Computed values

When Li2PtGa (F-43m) is measured, a = 6.069 Å (diffraction). At the PBEsol level, Li2PtGa (F-43m) shows a lattice constant a of 5.989 Å.

At the r2SCAN level, a freestanding (110) thin film (t = 4.05 nm) of Cu (Fm-3m) (thickness of 32 atomic planes) shows a density of states at the Fermi level of 0.279 states/(eV atom).

At the PBEsol on rescaled r²SCAN geometries (VASP) level, As_In at the (111) intrinsic stacking fault in InSb (F-43m) (0 charge state, referenced to the corresponding site in the bulk) (remark: not checked against measurements; the reference site may not be converged) shows a site energy (0.5 Å from the fault's middle towards the cation face, in hexagonal stacking) of -0.040 eV and a site energy (3.3 Å from the fault's middle towards the anion face, in hexagonal stacking) of -0.007 eV.

According to r²SCAN on HSE06 geometries, an Al-on-Hf substitution paired with an O vacancy defect (Al_Hf–Vac_O) in ordered Hf0.5Zr0.5O2 (Pc) (polar orthorhombic phase, Hf and Zr in alternate (001) planes, charge +2, spin 1/2, on the O site with 2 Hf and 2 Zr at a mean 2.19 Å, about C1 symmetry, nucleus: O with 2 Hf at 2.05 to 2.25 Å and 1 Zr at 2.10 Å, 2.62 Å from the atom with the most spin) has a quadrupole coupling eQVzz/h of ¹⁷O of 1.63 MHz and a net spin on the atom (in its Voronoi cell) of 0.078 electrons.

At the ωB97X-D3(BJ) level, the gas-phase abstraction IrCl3 + CH3 → IrCl2 + CH3Cl shows a Ir-Cl distance (reacting bond in the first reactant) of 2.18 Å, a Ir-Cl Mayer bond order (reacting bond in the first reactant) of 1.14 and a Hirshfeld charge on the Ir in the first reactant of 0.28 e.

According to HSE06, a N vacancy defect paired with the H interstitial (Vac_N–H_i) in β-Si3N4 (charge -3, spin 1/2, on the N site with 3 Si at a mean 1.74 Å, about Cs symmetry, nucleus: N with 3 Si at 1.71 to 1.83 Å, 3.63 Å from the atom with the most spin, mean of 2 alike) has a principal ¹⁴N hyperfine value (smallest in size) of 32.6 MHz, a principal ¹⁴N hyperfine value (middle in size) of 32.8 MHz, a principal ¹⁴N hyperfine value (largest in size) of 36.6 MHz and a core-polarization part of the isotropic ¹⁴N hyperfine coupling of -0.50 MHz.

At the r2SCAN level, wurtzite Al0.75Sc0.25N co-doped with Ca (8.33% of cation sites) and Hf (8.33% of cation sites) (σ = 0, single SQS configuration, Al28Sc12Hf4Ca4N48) (remark: the same calculation in r2SCAN+rVV10 missed its lab check) shows an optical permittivity perpendicular to c of 5.11 and an optical permittivity along c of 5.37.

According to r²SCAN + Landauer transport, the asymmetric 46.8° grain boundary (1 -12 8)/(14 -3 2) (Σ19) in fcc Rh (remark: this method missed its lab check) has a specific resistance of 0.329 fΩ m², a mean electron reflection probability (incident from the (1 -12 8) grain) of 43.3 %, a mean electron reflection probability (incident from the (14 -3 2) grain) of 43.9 % and a Landauer conductance per area of 1.327 ×10¹⁵ S/m².

At the scalar-relativistic Hartree-Fock level, a two-atom system of uncharged Si and Sn in free space (lowest-lying state found, measured from the free-atom dissociation limit) (remark: not checked against measurements) shows an interaction energy (0.7 Å apart) of 479.5 eV, an interaction energy (0.8 Å apart) of 291.9 eV, an interaction energy (0.9 Å apart) of 179.4 eV, an interaction energy (1 Å apart) of 113.5 eV, an interaction energy (1.1 Å apart) of 74.15 eV and an interaction energy (1.2 Å apart) of 49.73 eV.

According to harmonic transition-state theory on r²SCAN+rVV10//rev-vdW-DF2, the elementary step acac* + N2H4* -> Hacac* + NH2NH* on the Ru(0001) surface (Hacac: acetylacetone (enol), acac: acetylacetonate) (remark: the same calculation in rev-vdW-DF2 missed its lab check on barriers; close to its periodic image, so may depend on the cell's size; a lower minimum lies just before the saddle) has a log10 of the forward rate constant in s⁻¹ (200 °C, per site at unit coverages) of 11.1, a log10 of the forward rate constant in s⁻¹ (300 °C, per site at unit coverages) of 11.3 and a log10 of the forward rate constant in s⁻¹ (400 °C, per site at unit coverages) of 11.4.

According to transition-state theory on rev-vdW-DF2//r²SCAN+rVV10, the reaction O-H* + MoCl5 → O-MoCl4* + HCl at a full inhibitor layer of 1,3-diisopropylimidazol-2-ylidene (bound by IiPr → IiPr*; 0.9 per nm²) on amorphous Al2O3 film surface with an areal OH density of 7.2/nm² (lateral cell area 1.11 nm², under 10 Pa of gas) (remark: not checked against measurements; one patch of a glass that a learned potential made; the slab has a lower form; with estimated vibrations) has a Arrhenius activation energy of the reaction from the adsorbed state (400 °C) of 0.53 eV, a log10 of the rate constant of the reaction from the adsorbed state in s⁻¹ (400 °C) of 9.2, a log10 of the reverse rate constant in s⁻¹ (400 °C) of 6.5 and a log10 of the reaction probability per collision (400 °C) of 0.0.

According to HSE06, an Os-on-Ga substitution (Os_Ga) in InGaZnO4 (P2/m) (cations ordered, energetically most favourable configuration at each charge) (remark: the supercell may bias an open shell's anisotropy; not checked against measurements) has a change in formation energy at a hydrostatic volume change of -1.5% (charge +3, Fermi level at the valence band top) of 255 meV, a change in formation energy at a hydrostatic volume change of +1.5% (charge +3, Fermi level at the valence band top) of -251 meV, a change in formation energy at -2% biaxial strain in the (001) plane (charge +3, Fermi level at the valence band top) of -96 meV, a change in formation energy at +2% biaxial strain in the (001) plane (charge +3, Fermi level at the valence band top) of 40 meV, a change in formation energy at -1% strain under uniaxial stress along [100] (charge +3, Fermi level at the valence band top) of 19 meV and a change in formation energy at +1% strain under uniaxial stress along [100] (charge +3, Fermi level at the valence band top) of -24 meV.